{"formula": "LiAlO2", "sg": "#160", "case": "at 4.5 GPa", "xc": "DFT (PBE)", "atomic volume [Å³/atom]": 8.8, "expt.": "LiAlO2 (P41212) at ambient pressure: volume 10.52 Å³/atom (diffraction)"}
{"formula": "HfZr3O8", "sg": "Amm2", "case": "-1.5% biaxial strain in the (010) plane", "xc": "PET-OMat-S (machine-learned potential)", "atomic volume [Å³/atom]": 11.3}
{"formula": "In3GaN4", "sg": "#215", "case": "(001)-plane biaxial strain: +1.5%", "xc": "PET-OMat-S+D3(BJ) (machine-learned potential)", "E_strained − E_unstrained [meV per atom]": 3.377, "mean in-plane stress (negative in compression) [GPa]": 2.445}
{"formula": "SnSi4C5", "sg": "#156", "case": "(0001)-plane biaxial strain: +1.6%", "xc": "DFT (PBEsol)", "wavenumber of the lowest-lying optical phonon at the Brillouin zone centre (negative if imaginary) [cm^-1]": 102.5}
{"formula": "BiSbSe2Te", "sg": "#12", "xc": "PET-OMAD-S+D3(BJ) (machine-learned potential)", "atomic volume [Å³/atom]": 27.3}
{"formula": "FeCoNi", "sg": "#44", "xc": "DFT (PBEsol)", "atomic volume [Å³/atom]": 10.7}
{"formula": "B2 NiSi", "sg": "Pm-3m", "xc": "DFT (PBE)", "remark": "doubtful: it includes the strain energy of another functional's geometry", "E_f [eV/atom]": -0.26, "expt.": "NiSi (Pnma): formation enthalpy -20.5 kcal/mol (298 K)"}
{"formula": "Pb2GeSi5", "sg": "Cmm2", "xc": "PET-OMat-S (machine-learned potential)", "wavenumber of the lowest-lying optical phonon at the Brillouin zone centre (negative if imaginary) [cm^-1]": 39.23}
{"formula": "Pb2SnTiO6", "sg": "#99", "case": "at 6 GPa", "xc": "DFT (PBE)", "calculated Eg (direct) [eV]": 1.951}
{"formula": "Cd7S4Se3", "sg": "#160", "xc": "optB88-vdW", "CBM effective mass [m_e]": 0.08}
{"formula": "Pt8GeSi3", "sg": "#10", "xc": "DFT (PBE)", "calculated band gap Eg [eV]": 0.00}
{"formula": "Zr2GeO3", "sg": "#187", "xc": "DFT (PBEsol)", "density [g/cm³]": 6.356, "mean nearest-neighbor separation [angstrom]": 2.278, "a [angstrom]": 3.070, "lattice parameter c [angstrom]": 9.703, "mean Zr-site bond distance (CN = 6) [angstrom]": 2.232}
{"formula": "CuMnTaO4", "sg": "P4322", "xc": "PBE+U", "E_f [eV/atom]": -2.36}
{"formula": "CaHfMoO6", "sg": "#216", "xc": "DFT (PBEsol)", "calculated Eg (direct) [eV]": 1.343}
{"formula": "CdZnSe2", "sg": "#156", "xc": "DFT (PBE)", "calculated band gap Eg [eV]": 0.75, "expt.": "CdZnSe2 (alloy, F-43m): band gap 2.1 eV (experimental value quoted from Adachi's 2009 compilation)"}
{"formula": "InGa3Al2N6", "sg": "#8", "xc": "DFT-LDA", "E_f [eV/atom]": -0.98}